First-principles data

1. Al2ScGaO6 [R3]: PBEsol volumetric mass density 4.583 g/cm³, average nearest-neighbor distance 1.912 Å, cell length a 4.987 Å, cell parameter along the c axis 13.35 Å, average distance from Al to its 6 nearest neighbors 1.938 Å, average distance from Sc to its 6 nearest neighbors 2.101 Å
2. AlGaIn2P4 [R3m], point defect Ga_In^{×} (site 2 of 2), 32-atom cell, from the pure elements: PBEsol formation energy -0.43 eV
3. Ta2YLaO8 [C2]: PBE V/N 13.4 Å^3/atom
4. AgCu3Co4 [P-6m2]: optB86b-vdW magnetization M 0.77 μB per atom
5. TiMg2GeO6 [R3], point defect Ge_Mg^{×} (site 1 of 2), 40-atom cell, from the pure elements: PBE formation energy 4.64 eV
6. triiron nitride [P6322], point defect Fe_N^{×}, 24-atom cell, N-rich: SevenNet-0 (machine-learned potential) formation energy 3.25 eV
7. alpha-cristobalite silica [P43212]: non-SCC DFTB (tight binding) V/N 13.5 Å^3/atom; vs experimental value: volume 14.36 Å³/atom (301 K, diffraction)
8. Cu5Ni [C2/m]: SevenNet-l3i5 (machine-learned potential) V/N 11.6 Å^3/atom
9. (001)-oriented titanium nitride surface, 10.5 Å film: MEAM (force field) surface formation energy 1.77 J/m2
10. (100)-oriented InSc2YN4 surface [I-4m2], 4.6 Å film: CHGNet 0.3.0+D3(BJ) (machine-learned potential) surface formation energy 0.86 J/m2
11. boron nitride [P-6m2], ultrathin sheet, 1 layer: optB86b-vdW conduction band minimum below the vacuum level 1.70 eV; vs experimental value: BN (cubic, F-43m): electron affinity -0.3 eV
12. ScAl3N4 [P3m1], Cd substituting for Al (site 1 of 3), 1 in 12: PBEsol largest local spin magnetic moment μ_spin 0.209 μB
13. (11-20)-oriented bismuth antimonide surface [R3m], 11.2 Å film: LDA ionization potential (IP) 4.67 eV
14. diindium pentatelluride [Cmc21], ultrathin sheet, 1 layer: PBE+D3(BJ) conduction band minimum below the vacuum level 3.89 eV
15. MoWS3Se [Cm], ultrathin sheet, 3 layers: r2SCAN+D3(BJ) cleaving energy 0.48 J/m2
16. (100)-oriented Nb4CN2 surface [I-4m2], 4.4 Å film: PBEsol average nearest-neighbor distance 2.131 Å, geometric slab thickness excluding atomic radii 2.578 Å, minimum nearest-neighbour distance 2.076 Å